Formula & Symmetry & Case & Method & Remark & Result & measured \\
\hline
Nb$_{5}$Pd & Cmmm & +1% biaxial strain parallel to (010) & HSE06 & - & calculated E$_{g}$ 0.00 eV & - \\
MgHg2TeSSe & P21 & - & PET-MAD-S 1.6 (machine-learned potential) & - & lowest q = 0 optical phonon frequency ν$_{opt}$ (minus sign if imaginary) 21.82 cm-1 & - \\
GeSnSTe & C2/m & - & r²SCAN & - & calculated E$_{g}$ 0.00 eV & - \\
Sc6Bi2PS3 & C2/m & - & LDA & - & mean density of states in a window of roughly ±0.4 eV centred on E$_{F}$ 0.441 states/eV per atom & - \\
Heusler FeCo$_{2}$Ge & Fm$\bar{3}$m & +2.4% strain applied along the [110] axis & PBEsol & - & lowest q = 0 optical phonon frequency ν$_{opt}$ (minus sign if imaginary) 175.7 cm-1 & - \\
HfCoNiSi$_{3}$ & R3m & +1% biaxial strain parallel to (0001) & r²SCAN & without LO-TO splitting & maximum zone-center phonon frequency (no LO-TO splitting) 341 cm-1 & - \\
ScBiSe$_{3}$ & P2$_{1}$/m & - & HSE06 & - & volume per atom 28.7 Å3/atom & - \\
chalcopyrite MgSiAs$_{2}$ & - & - & PET-MAD-S 1.6 (machine-learned potential) & - & volume per atom 23.5 Å3/atom & - \\
IrSbP & P2$_{1}$/c & +1.5% biaxial strain parallel to (001) & LDA & - & calculated E$_{g}$ 0.84 eV & - \\
trigonal BaSi2 & P-3m1 & - & SevenNet-0 (machine-learned potential) & doubtful: it relaxed to a cell whose proportions differ from the given one's by over 8% & volume per atom 25.6 Å3/atom & volume 25.20 Å³/atom (diffraction) \\
Zn$_{2}$GeTe$_{4}$ & I$\bar{4}$2m & +0.75% strain applied along the [100] axis & HSE06 & - & volume per atom 31.4 Å3/atom & - \\
BaZn$_{4}$Si$_{3}$ & P4/mmm & - & PBEsol & - & formation enthalpy -0.20 eV atom⁻¹ & - \\
Pt$_{5}$InP & P4/mmm & - & PET-OMat-S (machine-learned potential) & - & formation enthalpy -0.45 eV atom⁻¹ & - \\
Lu$_{2}$HfO$_{5}$ & Cmcm & - & PBEsol & without LO-TO splitting & maximum zone-center phonon frequency (no LO-TO splitting) 721 cm-1 & - \\
GaSbO4 & F-43m & - & PBEsol & doubtful: two programs disagree under PBEsol & volume per atom 25.0 Å3/atom & - \\
Mg2SnSiN4 & I-4 & - & LDA & - & volume per atom 11.9 Å3/atom & - \\
ordered Hf$_{0.5}$Zr$_{0.5}$S$_{1.5}$Te$_{0.5}$ & P3m1 & +1.5% biaxial strain parallel to (0001) & r2SCAN+D3(BJ) & - & a-axis lattice constant 3.782 Å; lattice parameter c 12.14 Å; theoretical density 5.450 g/cm³; mean distance to the closest neighbouring atom 2.620 Å; minimum distance from S to its nearest neighbors 2.535 Å; maximum first-shell bond length around sulfur 2.591 Å & - \\
W3MoS5Se3 & P3m1 & - & HSE06+D3(BJ) & - & volume per atom 17.5 Å3/atom & - \\
Hf$_{4}$NbMoC$_{6}$ & C2/m & - & HSE06 & doubtful: the cell and its end members may not have kept one structure & mixing energy relative to Hf$_{2}$NbC$_{3}$ and Hf$_{2}$MoC$_{3}$ in the P$\bar{3}$m1 structure 3.593 meV/atom & - \\
In$_{2}$GaPSb$_{2}$ & I$\bar{4}$m2 & - & PET-OMAD-S (machine-learned potential) & - & formation enthalpy -0.11 eV atom⁻¹ & - \\
full-Heusler MnCo$_{2}$Ge & - & +0.8% strain applied along the [111] axis & MACE-MPA-0 (machine-learned potential) & - & volume per atom 11.9 Å3/atom & - \\
delafossite RhPdO$_{2}$ & - & -1% strain applied along the [11$\bar{2}$0] axis & PBEsol & - & volume per atom 11.8 Å3/atom & - \\
AlClIBr & P1 & - & r2SCAN+D3(BJ) & - & theoretical density 3.861 g/cm³; mean distance to the closest neighbouring atom 2.476 Å; a-axis lattice constant 6.365 Å; lattice parameter b 6.395 Å; lattice parameter c 7.070 Å; avg. distance from Br to its 2 NNs 2.509 Å & - \\
BaPdIn & P-6m2 & - & LDA & without LO-TO splitting & maximum zone-center phonon frequency (no LO-TO splitting) 168 cm-1 & - \\